[PBEsol] zinc-blende GaAs (F-43m), +1.2% uniaxial strain along [110] (remark: without LO-TO splitting): top optical phonon = 263 cm⁻¹ [measured: unstrained GaAs (F-43m): highest zone-centre phonon = 268.2 cm⁻¹ (far-infrared ellipsometry)]
[PBEsol] rhombohedral CaGeN2 (R-3m) (remark: without LO-TO splitting): top optical phonon = 957 cm⁻¹
[r2SCAN] PtCu3 (Pm-3m), +1.5% biaxial strain in the (111) plane, other dimensions held (remark: without LO-TO splitting): top optical phonon = 219 cm⁻¹
[PBEsol] trigonal CaCu2Sb2 (P-3m1) (remark: without LO-TO splitting): top optical phonon = 208 cm⁻¹
[PET-OMAD-S (machine-learned potential)] rhombohedral Al4C3 (R-3m) (remark: without LO-TO splitting): top optical phonon = 845 cm⁻¹ [measured: highest zone-centre phonon = 864 cm⁻¹ (the highest of six Raman-active modes, at room temperature, by Raman spectroscopy, on a powder)]
[PBEsol] trigonal AlBNP (P3m1), at 4 GPa (remark: without LO-TO splitting): top optical phonon = 877 cm⁻¹
[LDA] cubic AsMgNi (F-43m) (remark: without LO-TO splitting): top optical phonon = 297 cm⁻¹
[PBEsol] Hg2ZnTe3 (P3m1) (remark: without LO-TO splitting): top optical phonon = 177 cm⁻¹
[PBEsol] vacancy-ordered double perovskite Rb2PtCl6 (Fm-3m) (remark: without LO-TO splitting): top optical phonon = 339 cm⁻¹
[GFN1-xTB (tight binding)] tetragonal ordered Sn0.375Si0.625 (P-4m2) (remark: without LO-TO splitting): top optical phonon = 434 cm⁻¹
[PBEsol] rock-salt CdS (Fm-3m) (remark: without LO-TO splitting): top optical phonon = 143 cm⁻¹ [measured: CdS (F-43m): highest zone-centre phonon = 246 cm⁻¹ (film, 4.1 nm, 100 K, in situ resonant Raman)]
[PBEsol] cuprite (Cu2O), at 8 GPa (remark: without LO-TO splitting): top optical phonon = 714 cm⁻¹ [measured: Cu2O (Pn-3m) at ambient pressure: highest zone-centre phonon = 79 meV (Γ4- (Γ15-) mode)]